First-principles data

Formula & Symmetry & System & experiment & Theory & Remark & Result \\
\hline
Ba₄PtO₆ & R3̄c & - & - & SCAN+rVV10 & - & computed widest gap in the density of states around E_F 2.267 eV; computed energy gap between occupied and unoccupied states 2.267 eV \\
thoreaulite (Ta₂SnO₆) & - & - & - & DFT-HSE06 & - & computed widest gap in the density of states around E_F 3.128 eV; computed energy gap between occupied and unoccupied states 3.128 eV \\
BaTa₂O₆ & P3̄1m & - & BaTa2O6 (orthorhombic): band gap 4.1 eV & r2SCANh & - & computed widest gap in the density of states around E_F 5.709 eV; computed energy gap between occupied and unoccupied states 5.709 eV \\
Mg2Cd2ZnTe5 & Cm & As substituting for Te (site 1 of 5), 1 in 15 & - & DFT-HSE06 & - & computed widest gap in the density of states around E_F 1.874 eV; computed energy gap between occupied and unoccupied states 0.000 eV \\
Sc₂S₃ & Fddd & Mo_Sc center (site 1 of 2), 1 in 16 & undoped Sc2S3 (Fddd): band gap 2.8 eV & N12 & doubtful & computed widest gap in the density of states around E_F 0.373 eV \\
LaScO₃ & P6̄m2 & neutral v_La center, 45-atom cell & undoped LaScO3 (Pnma): band gap 6.0 eV (onset of optical conductivity) & DFT-PBEsol & doubtful: the moment doesn't fit the electron count, so bands are partly filled on this k-mesh & computed widest gap in the density of states around E_F 2.141 eV; computed energy gap between occupied and unoccupied states 0.000 eV \\
CsNa₂SbSe₄ & I4̄2m & - & - & r2SCAN+D3(BJ) & - & computed widest gap in the density of states around E_F 1.967 eV; computed energy gap between occupied and unoccupied states 1.967 eV \\
WMo₃S₇Se & Cm & neutral Se_S center (site 7 of 7), 24-atom cell & - & r2SCAN+D3(BJ) & - & computed widest gap in the density of states around E_F 0.967 eV; computed energy gap between occupied and unoccupied states 0.967 eV \\
CuCNS & P63mc & Ta substituting for Cu, 1 in 8 & undoped CuCNS (P63mc): band gap 3.6 eV & DFT-HSE06 & doubtful: the step to a band edge, which was taken from another method's bands, may not hold here & computed widest gap in the density of states around E_F 0.306 eV; computed energy gap between occupied and unoccupied states 0.306 eV \\
Ba2LaNbO6 & C2/m & - & - & DFT-HSE06 & - & computed widest gap in the density of states around E_F 4.638 eV; computed energy gap between occupied and unoccupied states 4.638 eV \\
MgVO₂ & C2/m & - & - & DFT-HSE06 & - & computed widest gap in the density of states around E_F 2.909 eV; computed energy gap between occupied and unoccupied states 2.909 eV; largest local magnetic moment (spin contribution) 2.345 μ_B \\
Zn₄S₃Se & Cm & neutral v_S center (site 5 of 6), 32-atom cell & - & DFT-r2SCAN & - & computed widest gap in the density of states around E_F 1.944 eV; computed energy gap between occupied and unoccupied states 1.944 eV \\